Crystal & Symmetry & System & lab value & Functional & Cell volume per atom [Å3/atom] \\
\hline
orthorhombic SrSnO$_3$ & Imma & (001)-plane biaxial strain: -1.5% & unstrained SrSnO3 (Pnma): volume = 13.13 Å³/atom (diffraction) & DFT-PBE & 13.4 \\
trigonal YAgOTe & P3m1 & - & - & DFT-PBEsol & 22.3 \\
hexagonal Cu$_6$ZnGe & P$\bar{6}$m2 & - & - & DFT-PBEsol & 12.0 \\
tetragonal Mn$_3$CoCu$_2$Al$_6$ & P4/mmm & - & - & SevenNet-0 (machine-learned potential) & 12.9 \\